First-principles data

According to HSE06+D3, Cu2BeGeTe4 (I-42m) has a theoretical minimum vertical gap between the valence and conduction bands of 0.47 eV, a bandgap calculated with spin–orbit coupling (SOC) of 0.00 eV, a crystal density of 6.11 g/cc and a decomposition energy (negative if stable) of 28 meV atom⁻¹. According to DFT-HSE06, CdKP (P4/nmm) has a theoretical minimum vertical gap between the valence and conduction bands of 1.29 eV and a bandgap calculated with spin–orbit coupling (SOC) of 1.25 eV. At the DFT-HSE06 level, zinc-blende AlP (F-43m) shows a theoretical minimum vertical gap between the valence and conduction bands of 4.16 eV, a crystal density of 2.34 g/cc and a decomposition energy (negative if stable) of -567 meV atom⁻¹. Measurements on AlP (F-43m) find a smallest direct gap of 3.62 eV (experimental value from Madelung's handbook) and a density of 2.42 g/cm³ (zincblende, 298 K). At the DFT-HSE06 level, Zr₃HfO₈ (P-1) shows a theoretical minimum vertical gap between the valence and conduction bands of 5.37 eV. At the DFT-HSE06 level, RuCa₃NaO₆ (R-3c) shows a theoretical minimum vertical gap between the valence and conduction bands of 2.86 eV. At the DFT-HSE06 level, WCoGdNaO₆ (P2₁) shows a theoretical minimum vertical gap between the valence and conduction bands of 3.62 eV. At the r2SCANh level, Ag2InAlO4 (P-3m1) shows a theoretical minimum vertical gap between the valence and conduction bands of 2.85 eV, a bandgap calculated with spin–orbit coupling (SOC) of 1.92 eV, a crystal density of 6.87 g/cc and a decomposition energy (negative if stable) of 98 meV atom⁻¹. At the DFT-HSE06 level, MgBa₂Ge₂O₇ (P-42₁m) shows a theoretical minimum vertical gap between the valence and conduction bands of 5.61 eV and a bandgap calculated with spin–orbit coupling (SOC) of 5.47 eV. At the DFT-HSE06 level, SnGa₂Te (I-42d) shows a theoretical minimum vertical gap between the valence and conduction bands of 0.57 eV, a bandgap calculated with spin–orbit coupling (SOC) of 0.37 eV, a crystal density of 5.33 g/cc and a decomposition energy (negative if stable) of 33 meV atom⁻¹. According to DFT-HSE06, In₂Cd₃Te₆ (R3) has a theoretical minimum vertical gap between the valence and conduction bands of 1.42 eV. According to DFT-HSE06, Ruddlesden–Popper Mn₂Ca₃O₇ (Cmc2₁) has a theoretical minimum vertical gap between the valence and conduction bands of 2.72 eV, a crystal density of 4.31 g/cc and a decomposition energy (negative if stable) of 11 meV atom⁻¹. As measured, Mn2Ca3O7 (Cmc21) has a band gap of 1.29 eV (polycrystal, 295 K, diffuse reflectance). According to DFT-HSE06, MgSbF5 (P21/c) has a theoretical minimum vertical gap between the valence and conduction bands of 5.60 eV and a bandgap calculated with spin–orbit coupling (SOC) of 5.56 eV. According to DFT-HSE06, NaSbBr₄ (P2/c) has a theoretical minimum vertical gap between the valence and conduction bands of 3.48 eV and a bandgap calculated with spin–orbit coupling (SOC) of 3.20 eV. At the DFT-r2SCAN level, AgInTe2 (I-42d) shows a theoretical minimum vertical gap between the valence and conduction bands of 0.55 eV. In the lab, AgInTe2 (I-42d) shows a smallest direct gap of 1.12 eV (300 K, absorption). At the DFT-HSE06 level, SbSiTe₃ (R-3) shows a theoretical minimum vertical gap between the valence and conduction bands of 0.98 eV. In the lab, it shows a band gap of 0.6 eV (powder, optical absorption edge). According to DFT-HSE06, In₄CdSb₄Se (R3m) has a theoretical minimum vertical gap between the valence and conduction bands of 0.32 eV.